crystal  symmetry  case  method  τ_4ph⁻¹/τ_tot⁻¹ for heat-carrying phonons at T = 300 K (machine-learned potential, Boltzmann equation) [%]  Λ at κ_cum/κL = 0.5 (MLP-based phonon BTE, 300 K) [nm]  lattice contribution to the a-axis thermal conductivity at 300 K (MLFF + BTE) [W/m·K]  κph,b (300 K, MLIP + BTE) [W/m·K]  κph ∥ c (300 K, BTE, ML potential) [W/m·K]  measured
Al8BiP7  F-43m  temperature: 300  Boltzmann equation in PET-MAD, on a structure that the potential relaxed and DFT didn't  9.9  86.4  30.14  30.14  30.14  -
CdTe  F-43m  temperature: 300  Boltzmann equation in PET-MAD, on a structure that the potential relaxed and DFT didn't  34.4  184.7  5.91  5.91  5.91  thermal conductivity 5.28 W/(m K) (295 K, photopyroelectric diffusivity and effusivity), thermal conductivity 6.3 W/(m K)